At the GGA-PBE level, the Ta2O5(110) surface in Cmmm, #65 (11.1 Å film) shows a valence band maximum below the vacuum level of 6.50 eV. At the r2SCAN+D3(BJ) level, a two-dimensional structure of InTeI in P2_1/c, #14 (2 layers) shows a valence band maximum below the vacuum level of 6.35 eV. Measurements on GaS (P63/mmc) find an ionisation energy of 6.5 eV (ultraviolet photoemission in ultrahigh vacuum). At the PBE0@PBE level, a sheet of beta-GaS in P63/mmc (4 layers) shows a valence band maximum below the vacuum level of 6.54 eV. At the PW91 level, the rock-salt MgS(110) surface (5.5 Å film) shows a valence band maximum below the vacuum level of 4.73 eV.